crystal; symmetry; case; functional; remark; highest zone-center phonon frequency [cm⁻¹]; experimental value
tellurium-I; -; -2% biaxial strain parallel to (0001); DFT (PBEsol); without LO-TO splitting; 124; unstrained Te (trigonal, P3121): highest zone-centre phonon = 140 cm⁻¹ (300 K, Raman scattering)
Sn2TiSiO8; Cmm2; -; DFT (PBEsol); without LO-TO splitting; 794; -
AlGa2PAs2; Imm2; -; PET-OMAD-S (machine-learned potential); without LO-TO splitting; 411; -
HfSiC2; Cm; -; DFT (PBEsol); without LO-TO splitting; 852; -
zinc-blende SiGe; -; +1.6% biaxial strain in (110), no Poisson relaxation; GFN1-xTB (tight binding); without LO-TO splitting; 317; Si0.5Ge0.5 (diamond-type random alloy, Fd-3m): highest zone-centre phonon = 490 cm⁻¹ (film, 300 K, Raman scattering)
Ru2Ni2GeSi3; Pm; -; PET-OMat-S (machine-learned potential); without LO-TO splitting; 412; -
NbMo; Cmmm; -3% biaxial strain in (001), no Poisson relaxation; MACE-MPA-0 (machine-learned potential); without LO-TO splitting; 279; -
CdInAlO4; R3m; -; MACE-MPA-0+D3(BJ) (machine-learned potential); without LO-TO splitting; 653; -
AuAg2I3; Cmcm; -; SevenNet-0 (machine-learned potential); "doubtful: it relaxed to a cell whose proportions differ from the given one's by over 8%; without LO-TO splitting"; 131; -
WMo2; Fmmm; -; EAM (force field); without LO-TO splitting; 256; -
GeSi2; Imma; at 1.5 GPa; Tersoff (force field); without LO-TO splitting; 543; -
InN; F-43m; -; PET-MAD-S 1.6 (machine-learned potential); without LO-TO splitting; 458; InN (F-43m): highest zone-centre phonon = 457 cm⁻¹ (film, Raman scattering)